Calculated properties

* HfN (P63/mmc), at 10 GPa: GGA-PBE volume 11.2 Å³ per atom [experiment: HfN (Fm-3m) at ambient pressure: volume 11.53 Å³/atom (diffraction)]
* BaCaHf2O6 (I-42m): SevenNet-0 (machine-learned potential) volume 14.0 Å³ per atom
* ordered Mg0.75Cd0.25Te (P-43m, cubic): PET-OMat-S (machine-learned potential) volume 35.0 Å³ per atom
* H2S (P42nm): rev-vdW-DF2 volume 14.5 Å³ per atom [experiment: H2S (P42): volume 15.50 Å³/atom (diffraction)]